Calculated properties

r²SCAN predicts that Mn₆GaGe [P6̄m2, #187] has a volume of 13.8 Å³ per atom.

r²SCAN gives Co28Al14Si28S [P3] (no spin) a volume of 12.0 Å³ per atom.

r²SCAN gives Rh₂ZrGa [I4/mmm, #139] a volume of 15.5 Å³ per atom.

r²SCAN+rVV10 predicts that LiCuAl2Te4 [I-4] has a volume of 28.1 Å³ per atom.

r²SCAN+rVV10 gives LiCaGaF₆ [P3̄1c, #163] a volume of 11.9 Å³ per atom.

r²SCAN predicts that Sc15RhMo8O48 [Fmm2] has a volume of 11.6 Å³ per atom.

r²SCAN predicts that LiNbO3-type zinc metagermanate has a volume of 9.5 Å³ per atom.

r²SCANh gives Ga₁₆BiAs₁₁P₄ [I4̄2m, #121] a volume of 22.4 Å³ per atom.

BEEF-vdW predicts that NbFeAl [Cmcm, #63] has a volume of 14.5 Å³ per atom.

r²SCAN gives TaPt [P4/mmm, #123] a volume of 16.1 Å³ per atom.

r²SCAN gives LaIn₅ [Immm, #71] a volume of 26.7 Å³ per atom.

r²SCAN gives Nb₃₆CrSi₂₃ [Pmm2, #25] a volume of 15.9 Å³ per atom.

r²SCAN+U gives MgVO₃ [P1̄, #2] a volume of 10.0 Å³ per atom. In the lab, MgVO3 (Cmmm) shows a volume of 13.88 Å³/atom (diffraction).

r²SCAN+rVV10 predicts that Pr₂BiTe [I4₁/amd, #141] has a volume of 33.6 Å³ per atom.

r²SCAN+rVV10 predicts that CeInSb2 [C2221] has a volume of 28.6 Å³ per atom.

r²SCAN+rVV10 predicts that Mg2HgF6 [P42/mnm] has a volume of 12.4 Å³ per atom.